Calculated properties

According to r²SCAN+rVV10, Pt<sub>2</sub>Pd<sub>3</sub>Si<sub>4</sub> (P3m1) has a calculated band-gap energy of 0.00 eV.
According to evGW0@r²SCAN, Mg5BeSSe5 (R3) has a calculated band-gap energy of 4.79 eV.
At the r2SCAN level, Ag<sub>2</sub>GeS<sub>3</sub> (Cc) ((001)-plane biaxial strain: -3%) shows a calculated band-gap energy of 0.79 eV. In the lab, unstrained Ag2GeS3 (Cmc21) shows a band gap of 2.04 eV (powder, UV-vis diffuse reflectance).
According to LAK, Rb<sub>2</sub>TiWN<sub>4</sub> (I-4) (+2% (001) biaxial strain, out-of-plane dimension fixed) has a calculated band-gap energy of 2.13 eV.
According to HSE06, cubic perovskite strontium ferrate(IV) has a calculated band-gap energy of 0.00 eV. Experimentally, SrFeO3 (Pm-3m) has a band gap of 0.0 eV (film, ellipsometry).
According to r2SCAN, Y<sub>4</sub>H<sub>11</sub>F (Cm) (constrained to the La<sub>4</sub>H<sub>11</sub>F lattice) (remark: doubtful: a control may not isolate what it is meant to, or may not be quite as described) has a calculated band-gap energy of 1.15 eV.
According to HSE06, Sn4Ge4SeSTe6 (P-1) (+2.4% biaxial strain in the (001) plane) has a calculated band-gap energy of 0.41 eV.
According to r²SCAN-L, Y<sub>4</sub>Ir<sub>3</sub>Au (P4/mmm) (P = 3 GPa) has a calculated band-gap energy of 0.00 eV.
At the HSE06 level, Sc<sub>2</sub>HfZr<sub>3</sub>Zn<sub>6</sub> (I4mm) ((001)-plane biaxial strain: +2%) shows a calculated band-gap energy of 0.00 eV.
According to HSE06, ordered Ba<sub>0.8</sub>Ca<sub>0.2</sub>O (I4/m) has a calculated band-gap energy of 3.52 eV.
According to r2SCAN, Ba2ScBiO6 (Fm-3m) has a calculated band-gap energy of 2.30 eV.
At the AM05 level, PdPt<sub>3</sub>Si<sub>4</sub> (P-1) (uniaxial ε_[100] = -4.5%, ε<sub>⊥</sub> = 0) shows a calculated band-gap energy of 0.00 eV.